DFT results

PBE0@PBE gives rhombohedral perovskite BiAlO3 (+1% equibiaxial strain in (0001)) a computed smallest direct gap of 5.019 eV. DFT-HSE06 predicts that marcasite FeS2 (Pnnm) (+3% biaxial strain in the (001) plane) has a computed smallest direct gap of 2.596 eV. HSE06@PBE predicts that cubic SrHfO3 (Pm-3m, #221) has a computed smallest direct gap of 5.877 eV. As measured, SrHfO3 (Pnma) has a band gap of 6.1 eV (film, spectroscopic ellipsometry). DFT-r2SCAN predicts that cubic CaTiO3 has a computed smallest direct gap of 2.763 eV. Measurements on CaTiO3 (orthorhombic perovskite, Pnma) find a smallest direct gap of 3.5 eV (Gamma-Gamma, approximate). vdW-DF-cx gives GeSi3O8 (Fmm2) (at 12 GPa) a computed smallest direct gap of 5.767 eV. DFT-HSE06 predicts that zinc-blende CdTe (F-43m, #216) (using the HgTe cell parameters) has a computed smallest direct gap of 1.536 eV. As measured, unstrained CdTe (sphalerite, F-43m) has a band gap of 1.5 eV (at Γ). PW91 gives Mg4PI5 (P-62m, #189) a computed smallest direct gap of 1.373 eV. HSE06@PBE predicts that α-CdSO4 has a computed smallest direct gap of 5.096 eV.